Simulation summary

* tungstia (WO₃) (space group P4/nmm): PET-MAD-S 1.6 (machine-learned potential) bulk modulus B 147 GPa; vs measured: WO3 (P21/c): bulk modulus = 27 GPa
* GeZrO₃ (space group Amm2), on the lattice of GeSnO3: DFT-PBEsol reciprocal of the direction-averaged inverse hole effective mass 0.743 m_e
* Co3Cu (space group P4/mmm): PET-OMat-S (machine-learned potential) stiffness matrix element C44 123.5 GPa, polycrystalline Poisson's ratio ν (Hill average) 0.297, polycrystalline longitudinal sound velocity 5.559 km/s, transverse acoustic velocity vT in polycrystalline form 2.988 km/s, θD from the mean sound velocity 445.1 K
* emplectite CuBiS₂, +1.5% uniaxial strain along [100]: DFT-PBE reciprocal of the direction-averaged inverse hole effective mass 3.836 m_e, E(ε) − E(0) 0.896 meV per atom, uniaxial stress (tension positive) 0.924 GPa
* CsW₂Se₆ (space group Fd-3m): DFT-PBE formation enthalpy -0.24 eV/atom
* Ge₂BiSb₃Te₈ (space group Cm), at 2 GPa: DFT-r2SCAN d_max from Sb to its first coordination shell 3.250 Å, volumetric change -5.199 %
* Ge₂HfSiO₆ (space group P4/mmm): MACE-MPA-0 (machine-learned potential) lowest ω_opt(Γ) (< 0 if imaginary) -348.8 1/cm
* cadmium difluoride (CdF₂), 2D form, +1% biaxial strain in its plane: PW91 electron affinity (EA) 4.95 eV
* SnGe3O8 (space group P2): DFT-r2SCAN me* 0.22 m_e
* monoclinic Nb6C5 (space group C2/m): DFT-PBEsol formation enthalpy -0.72 eV/atom
* Pd₃AuCu₄ (space group Pmm2): EAM (force field) shear modulus (VRH average) 36.35 GPa, modulus of elasticity (Hill average) 100.6 GPa, polycrystalline Poisson's ratio ν (Hill average) 0.384, polycrystalline longitudinal sound velocity 4.067 km/s, transverse acoustic velocity vT in polycrystalline form 1.767 km/s, θD from the mean sound velocity 248.1 K
* CaAl2ZrO6 (space group P4/mmm): DFT-PBE reciprocal of the direction-averaged inverse hole effective mass 0.775 m_e
* Cr₂OSI₂ (space group Pmm2), at 3 GPa: DFT (LDA) volume 20.4 Å³ per atom
* PtNiGe₂ (space group Pmc2₁), +0.5% uniaxial strain along [100]: PET-OMat-S (machine-learned potential) volume 15.3 Å³ per atom
* Ge₅Si₉ (space group R3m), -0.5% biaxial strain in the (10-10) plane: GFN1-xTB (tight binding) (remark: doubtful: the gap is so narrow that the bands may be inverted) reciprocal of the direction-averaged inverse hole effective mass 0.269 m_e
* anti-CdI2-type Ti2O (space group P-3m1), -3% biaxial strain in the (0001) plane: PET-OMAD-S (machine-learned potential) (remark: without LO-TO splitting) highest optical phonon frequency at Γ 539 1/cm
* ordered Cd₀.₂₅Zn₀.₇₅Te (space group Pm): HSE06@PBE calculated energy gap 1.89 eV
* Ga₃Al₂P₄As (space group Cm), +2% uniaxial strain along [001]: DFT-PBEsol reciprocal of the direction-averaged inverse hole effective mass 0.249 m_e, E(ε) − E(0) 3.667 meV per atom, uniaxial stress (tension positive) 2.920 GPa
* Heusler Co2MnSi (space group Fm-3m): DFT-PBE density of states N(E) averaged over approximately EF ± 0.2 eV 0.293 states/eV per atom, average vF 5.332 10⁵ m/s, electron spin polarization in an energy window around EF 99.42 %, maximum site-projected spin moment 2.851 μ_B; vs measured: ordered moment = 3.6 μB (L21, for Mn)
* MgBeO₂ (space group P3m1): DFT-r2SCAN me* 0.43 m_e
* HfTi2TaSi4 (space group Pmmm): DFT-PBE formation enthalpy -0.42 eV/atom
* PdNi₂ (space group C2/c), -1.6% biaxial strain in the (010) plane: EAM (force field) volume 12.2 Å³ per atom
* TaWMo₂N₄ (space group Pmm2): DFT-PBE density of states N(E) averaged over approximately EF ± 0.4 eV 0.474 states/eV per atom
* ZrNbSe₄ (space group P-3m1): PBE+D3(BJ) D_calc 6.197 g/cm^3, avg. NN distance rNN 2.641 Å, lattice constant a 3.579 Å, length of lattice vector c 12.08 Å, mean bond length between the Nb site and its 6 nearest neighbours 2.622 Å
* Sn₃PtS₆Se₂ (space group Cm), at 3 GPa: HSE06@PBE calculated energy gap 1.33 eV
* Na₄H₃F (space group P4/mmm), +2.25% shear strain between [110] and [001]: SevenNet-l3i5 (machine-learned potential) (remark: without LO-TO splitting) highest optical phonon frequency at Γ 940 1/cm
* Ga₅AlP₆ (space group P3m1), -1% biaxial strain in the (0001) plane: DFT-PBE lattice constant a 3.844 Å, length of lattice vector c 19.26 Å, D_calc 3.783 g/cm^3, avg. NN distance rNN 2.366 Å, minimum first-shell distance around Ga 2.366 Å, d_max from Ga to its first coordination shell 2.390 Å
* NiCu5 (space group C2/m), -2.25% biaxial strain in the (001) plane, other dimensions held: DFT (LDA) density of states N(E) averaged over approximately EF ± 0.2 eV 0.385 states/eV per atom, E(ε) − E(0) 17.00 meV per atom, mean biaxial stress (tension positive) -11.88 GPa
* In4Ga4SSe7 (space group Pm), -1.2% uniaxial strain along [010]: r2SCAN+D3(BJ) volume 26.4 Å³ per atom
* high-temperature clinopyroxene LiCrSi₂O₆, spins alternating (001) planes: DFT-r2SCAN maximum site-projected spin moment 2.377 μ_B, E − E(FM start) -2.64 meV per Cr atom; vs measured: LiCrSi2O6 (P21/c): ordered moment = 2.06 μB (for Cr, by neutron diffraction)
* RuPtGeSi (space group P2₁), +3% biaxial strain in the (010) plane, other dimensions held: DFT-PBE calculated energy gap 0.00 eV
* Hf₂WTaO₈ (space group Cmmm): DFT (LDA) d_max from Ta to its first coordination shell 2.041 Å